trigonal Y₂Zn₆Mg in P3̄m1, #164
functional: DFT-HSE06
density of states N(E) averaged over approximately EF ± 0.2 eV: 0.583 states/eV per atom

orthorhombic ordered In₀.₇₅Ga₀.₂₅P₀.₇₅Sb₀.₂₅ in Pmm2, #25
functional: PET-OMAD-S (machine-learned potential)
Debye temperature from elastic constants: 260.0 K

Au3In in Pmmn
functional: DFT-r2SCAN
lowest q = 0 optical phonon frequency ν_opt (minus sign if imaginary): 40.47 cm-1

trigonal CaSWO₆ in P3, #143
functional: DD-r²SCANH
calculated energy gap: 5.75 eV

trigonal Mg₂TiO₄ in P3̄m1, #164
functional: evGW0@r²SCAN
calculated energy gap: 7.40 eV

MgO, +1.6% [110] uniaxial strain
functional: rigid-ion Morse (force field)
volume per atom: 9.6 Å³ per atom
experimental value: unstrained MgO (Fm-3m): volume = 9.35 Å³/atom (300 K, diffraction)

hexagonal Ti₂Nb₃CN₄ in P6̄m2, #187
functional: DFT-PBEsol
c33: 768.5 GPa
c44: 42.13 GPa
Hill-averaged Poisson ratio: 0.329

hexagonal NbIrGe in P6̄m2, #187
functional: DFT-PBEsol
lowest q = 0 optical phonon frequency ν_opt (minus sign if imaginary): 108.4 cm-1
ab-plane electron-phonon resistivity at 300 K: 20.12 uOhm cm
300 K lattice-scattering resistivity along c: 30.05 uOhm cm
λe-ph: 0.290
electron mean free path (EMFP) at 300 K: 10.53 nm